crystal & symmetry & case & functional & remark & result & lab value \\
\hline
magnesium zinc telluride (Mg$_{2}$Zn$_{3}$Te$_{5}$) & Imm2 & - & r²SCAN & - & energy of formation -0.75 eV per atom & - \\
MnTe$_{2}$ (manganese ditelluride) & Fd-3m & - & LDA (VWN) & - & density of states within about 0.4 eV of the Fermi level 0.677 states/eV per atom; largest spin moment on one atom 3.108 μB & MnTe2 (pyrite, Pa-3): ordered moment 5 μB (for Mn) \\
titanium platinum germanide (TiPtGe$_{2}$) & Pmc2$_{1}$ & +3% [010] uniaxial strain & optB88-vdW & doubtful: it relaxed to a cell whose proportions differ from the given one's by over 8% & density of states within about 0.2 eV of the Fermi level 0.583 states/eV per atom; energy relative to the unstrained cell 3.237 meV/atom; uniaxial stress, positive in tension 2.384 GPa & - \\
Ge$_{7}$Si$_{6}$C$_{3}$ & R3m & under 12 GPa & r²SCAN & - & volume 15.8 Å³ per atom & - \\
intermetallic Ni$_{3}$Pt$_{4}$Cu & P4/mmm & +3% strain along [001], no Poisson relaxation & HSE & - & calculated band gap 0.00 eV & - \\
intermetallic Ca$_{4}$Ni$_{4}$Ga & C2/m & - & r²SCAN & - & energy of formation -0.22 eV per atom & - \\
AlTeF & P-1 & - & PBEsol+D3 & doubtful: it includes the strain energy of another functional's geometry & energy of formation -1.65 eV per atom & - \\
NpIr2Si2 & P4/nmm & +0.75% uniaxial strain along [001] & r²SCAN & not the ground state & net moment 0.73 μB per atom & - \\
intermetallic Co$_{2}$RuNi$_{2}$Al$_{5}$ & P4mm & - & WC & - & net moment 0.03 μB per atom & - \\
PF3 & P63 & at 3 GPa & DFT-LDA & - & calculated band gap 5.58 eV & - \\
α-Ga2O3 & R-3c & +2.4% biaxial strain in the (10-10) plane & HSE & - & mean electron mass 0.25 electron masses & Ga2O3 (alpha (corundum, rhombohedral), R-3c): electron mass 0.316 m_e (film, along c, infrared ellipsometry) \\
cesium selenide (CsSe$_{3}$) & P-1 & +1.6% [001] uniaxial strain & r²SCAN & - & mean electron mass 1.06 electron masses & - \\
Ge$_{3}$Cl$_{2}$Br$_{4}$ & P-3m1 & +2.4% equibiaxial strain in (0001) & HSE & - & calculated smallest direct gap 3.128 eV & - \\
silver aluminum sulfide (AgAl$_{2}$S$_{4}$) & P-42m & +1% equibiaxial strain in (001) & BLYP & - & volume 24.2 Å³ per atom & - \\
Ca3Mg6Sb2PAs3 & P31m & - & sX-LDA & - & calculated smallest direct gap 1.664 eV; hole mass (harmonic mean over directions) 0.276 m_e & - \\
intermetallic HfRuNi$_{4}$ & F-43m & - & r²SCAN & - & density of states within about 0.2 eV of the Fermi level 1.103 states/eV per atom; spin polarisation near the Fermi level -65.16 %; largest spin moment on one atom 0.904 μB & - \\
titanium molybdenum aluminum carbide (TiMo$_{2}$AlC$_{2}$) & P6$_{3}$/mmc & - & MS1 & - & volume 12.1 Å³ per atom & - \\
MgB2SiN4 & I-42m & - & SevenNet-0 (machine-learned potential) & - & volume 8.2 Å³ per atom & - \\
intermetallic Ti$_{3}$Fe$_{4}$In & P4/mmm & - & r²SCAN & - & reflectance at 589 nm 55.22 %; refractive index at 589 nm 4.864; extinction coefficient at 589 nm 3.010; refractive index at 193 nm 1.083; extinction coefficient at 193 nm 2.304 & - \\
intermetallic Lu$_{6}$ZnIn$_{2}$ & P-62m & - & r²SCAN & - & density of states within about 0.2 eV of the Fermi level 1.213 states/eV per atom & - \\
intermetallic Ag$_{5}$Pd$_{3}$ & P2/m & - & GGA-PBEsol & - & lowest optical phonon at the zone centre (negative if imaginary) 85.22 cm⁻¹ & - \\
intermetallic CoPd$_{4}$Ni$_{2}$Cu & P4mm & -1% equibiaxial strain in (001) & HSE & doubtful: it relaxed to a cell whose proportions differ from the given one's by over 8% & volume 13.7 Å³ per atom & - \\
MgHg$_{4}$SeTe$_{4}$ & Imm2 & - & PET-OMAD-S (machine-learned potential) & - & shear modulus (Hill average) 10.87 GPa; Young's modulus (Hill average) 29.98 GPa; Poisson's ratio (Hill average) 0.379; longitudinal speed of sound in a polycrystal 2.803 km/s; transverse speed of sound in a polycrystal 1.238 km/s; elastic Debye temperature 129.5 K & - \\
intermetallic CoPd$_{5}$ & Cmmm & - & PET-OMat-S (machine-learned potential) & - & shear modulus (Hill average) 57.28 GPa; Young's modulus (Hill average) 153.0 GPa; Poisson's ratio (Hill average) 0.336; longitudinal speed of sound in a polycrystal 4.565 km/s; transverse speed of sound in a polycrystal 2.269 km/s; elastic Debye temperature 309.4 K & - \\
palladium germanide (Pd$_{2}$Ge) & P6$_{3}$/mmc & - & GGA-PBEsol & - & energy of formation -0.44 eV per atom & - \\
cobalt bismuth oxide (Co$_{3}$BiO$_{8}$) & R-3m & under 20 GPa & r²SCAN & - & lattice constant a 5.265 Å; lattice constant c 15.11 Å; density 7.057 g/cm³; mean distance to the nearest neighbour 1.864 Å; mean distance from the Bi site to its 6 nearest neighbours 2.110 Å & - \\
intermetallic Sr$_{6}$AgIn & I4/mmm & -0.75% [110] uniaxial strain & AM05 & - & calculated band gap 0.00 eV & - \\
Sc$_{2}$InB$_{2}$N$_{5}$ & R3m & under 1.5 GPa & vdW-DF-C09 & - & calculated band gap 0.00 eV & - \\
LiMgCoPb & F-43m & - & MACE-MPA-0 (machine-learned potential) & - & energy of formation 0.00 eV per atom & - \\
CoGe$_{2}$ (cobalt digermanide) & P4$_{2}$/mnm & +3% equibiaxial strain in (001) & HSEsol+SOC & - & calculated band gap 0.00 eV & unstrained CoGe2 (phase not stated): band gap 0 eV (metallic, no gap) \\
zirconium palladium silicide (ZrPdSi) & Pnma & +4.5% equibiaxial strain in (001) & r²SCAN+D3(BJ) & - & energy relative to the unstrained cell 60.16 meV/atom; mean in-plane stress, positive in tension 12.22 GPa & - \\
Mn2Cr3AlS8 & R-3m & - & r²SCAN & - & energy of formation -1.17 eV per atom & - \\